Calculated properties

compound  space group  case  functional  remark  cell volume per atom [Å³/atom]  observed
Ga2AlB2N5  R3m  at 3 GPa  DFT (r2SCAN)  -  8.9  -
Mg3Sn3Se2Te4  C2/m  +3% uniaxial strain along [001]  hybrid DFT (HSE06)  -  28.3  -
Mo5Cr  C2/m  -0.5% uniaxial strain along [010]  DFT (PBEsol)  -  14.6  -
Sr2CdGeN  P21/m  -3% biaxial strain in the (001) plane  DFT (r2SCAN)  -  24.0  -
Nb15Co  Cmmm  -  GFN1-xTB (tight binding)  -  18.4  -
bismuth tetroxide (BiO2)  C2/c  +1.5% biaxial strain in the (100) plane  hybrid DFT (HSE06)  -  15.1  unstrained BiO2 (C2/c): volume 13.98 Å³/atom (diffraction)
Y4CoNi3Sn2  Cm  -0.5% biaxial strain in the (010) plane  DFT (PBEsol)  -  19.5  -
Cs2ReCl6  Fm-3m  -  DFT (r2SCAN)  -  30.8  volume 29.96 Å³/atom (diffraction)
ordered Cd0.8Hg0.2S0.8Te0.2  Cm  -  Stillinger-Weber (force field)  -  26.5  -
CdZrSi2O7  C2  -3% uniaxial strain along [100]  hybrid DFT (HSE06)  -  12.2  -
CO2  Pnma  started as Pna21  HSE06+D3  doubtful: two programs disagree under rVV10  15.3  CO2 (Pa-3): volume 14.82 Å³/atom (150 K, diffraction)
Sr2CaNBi  P4/mmm  -  SevenNet-0+D3(BJ) (machine-learned potential)  -  26.4  -
V6WPd  I4/mmm  -  AM05  -  13.4  -
PdAu4Ag  F-43m  -  EAM (force field)  -  17.5  -
Ru3Cu2Si5  R-3m  -  DFT (PBEsol)  -  12.4  -
Ta2Mn3Al  P4/mmm  -1.2% biaxial strain in the (110) plane  DFT (PBEsol)  -  13.3  -
La2Pd4Al3Si  P-4m2  +1.6% biaxial strain in the (100) plane  PET-MAD-S 1.6 (machine-learned potential)  -  19.6  -
Bi4As2S3  P-3m1  -  HSE06+D3  -  26.3  -
TaCoNi2Si5  Imm2  -  GFN1-xTB (tight binding)  -  15.0  -
niobium digermanide (NbGe2)  I4/mmm  -0.75% biaxial strain in the (001) plane  MACE-MPA-0 (machine-learned potential)  -  16.5  -
LiBSe2  I-42d  -0.5% uniaxial strain along [001]  DFT (PBEsol)  -  17.4  -
beta-indium monoselenide  -  at 0.5 GPa  DFT (LDA)  -  28.3  -
ordered AlBr1.5I1.5  P-6  at 3 GPa  DFT (LDA)  -  28.9  -
Cu2MnGeS4  I-42m  +1% biaxial strain in the (001) plane  rVV10  -  19.8  -
KPH  P1  -  PET-OMat-S (machine-learned potential)  -  26.3  -
ScIrRh2  P4/mmm  -  DFT (LDA)  -  14.3  -
As4Te3  R-3m  -  PET-OMAD-S (machine-learned potential)  -  24.9  -
Ga2ScB2N5  R3m  -  DFT (PBEsol)  -  9.6  -
stibnite (antimony(III) sulfide)  -  -1.5% biaxial strain in the (100) plane  MACE-MPA-0+D3(BJ) (machine-learned potential)  -  23.6  unstrained Sb2S3 (Pnma): volume 24.41 Å³/atom (diffraction)
MgCuP  P4/nmm  -  MS2  -  14.7  -
RbTaO3  Pm-3m  -  vdW-DF3-opt1  -  13.1  RbTaO3 (C2/m): volume 16.53 Å³/atom (diffraction)
C5H3I2N  Fmm2  -  DFT (LDA)  -  14.8  volume 16.30 Å³/atom (148 K, diffraction)